Computed values

According to PBEsol, NbAg in #65 has a polycrystalline transverse sound velocity of 2.153 km s⁻¹ and a Debye temperature from elastic wave velocities of 281.5 K.
According to optB88-vdW, ordered CdSe0.5Te0.5 in #115 (+3% biaxial strain in the (001) plane, other dimensions held) (remark: without LO-TO splitting) has a highest Γ-point phonon frequency of 140 cm-1.
At the LDA level, VTi3O8 in #21 (remark: doubtful) shows a density of electronic states g(E) within roughly 0.4 eV on either side of the Fermi level of 0.300 states/eV per atom and a degree of spin polarisation around EF of 75.88 %.
According to MACE-MPA-0 (machine-learned potential), GeVCSn in Pmm2 (remark: doubtful: it relaxed to a cell whose proportions differ from the given one's by over 8%; without LO-TO splitting) has a highest Γ-point phonon frequency of 480 cm-1.
In experiments on GaP (F-43m), the volume is 20.24 Å³/atom (diffraction). At the LDA level, wurtzite gallium phosphide shows an average volume per atom of 20.1 Å³ per atom.
At the PBE level, LaMnSbO in P4/nmm (on the lattice of LaZnSbO) shows a theoretical energy gap of 0.00 eV.
At the HSE06 level, a sheet of As2SeS2 (+2% biaxial strain in its plane) shows a theoretical energy gap of 2.98 eV.
In experiments on Fe3Ga (Fm-3m), the ordered moment is 2.18 μB (for Fe, 298 K, site D). According to LDA, L12 Fe3Ga in Pm-3m (spins alternating (111) planes) has a density of electronic states g(E) within roughly 0.4 eV on either side of the Fermi level of 1.250 states/eV per atom and a largest local spin magnetic moment μ_spin of 1.706 μ_B.
At the PBE level, BaCaTi2O6 in P4/mmm (+0.8% uniaxial strain along [110]) shows an electron effective mass m* of 0.60 m₀.
According to PBE, MnFe2Ni9 in #123 (remark: doubtful: it includes the strain energy of another functional's geometry) has an E_form of -0.09 eV/atom.
Experiment gives unstrained Ni1.5Mn1.5Sn (alloy, Fm-3m) a saturation moment per atom of 1 μB (3 K, SQUID M(H) extrapolated from 7 T to zero field). At the vdW-DF-C09 level, Mn3Ni3Sn2 in #38 (-1.2% biaxial strain in the (001) plane) shows a magnetic moment per atom of 0.83 μB/atom.
At the HSE06@PBE level, MoSTe in R3m shows a theoretical lowest direct bandgap of 2.083 eV.
At the PBE level, InGaO3 in #155 (-0.75% biaxial strain in the (10-10) plane) shows a total (electronic + ionic) dielectric constant of 15.5.
At the PBE level, Y3Ni3Sb4 in #220 shows an average volume per atom of 21.4 Å³ per atom.
At the TASK level, ordered WSe1.75Te0.25 in #8 (-1.2% biaxial strain in the (100) plane) shows a theoretical energy gap of 1.19 eV.
According to PBEsol, Re2RuPtSi2 in #31 has a maximum distance from Re to its first-shell neighbors of 2.586 Å.
According to PBEsol, ditantalum nitride (Ta2N) in #164 (-1.2% uniaxial strain along [0001]) has an average volume per atom of 13.2 Å³ per atom.
At the HSE06 level, ordered Sn0.4Ge0.6Te in #12 shows a theoretical energy gap of 0.42 eV.
At the PBEsol level, ordered Sn0.25Ge0.75O2 in #65 (-1.2% uniaxial strain along [010]) shows an average volume per atom of 10.0 Å³ per atom.
At the PBEsol level, RuCoNi2 in F-43m (on the lattice of MnCoNi2) shows a magnetic moment per atom of 0.82 μB/atom.
At the PBEsol level, zirconium germanate (ZrGeO4) in #115 (at 6 GPa) shows an electron effective mass m* of 0.27 m₀.
At the revPBE level, Ta2PtNiSi2 in #11 shows a theoretical energy gap of 0.00 eV.
At the PBE level, ordered Cs0.5Li0.5Cl0.5Br0.5 in #160 (at 0.5 GPa) shows a volume change of -2.988 %.
According to SevenNet-l3i5 (machine-learned potential), Au4GaPb in R3 (at 6 GPa) has an average volume per atom of 19.5 Å³ per atom.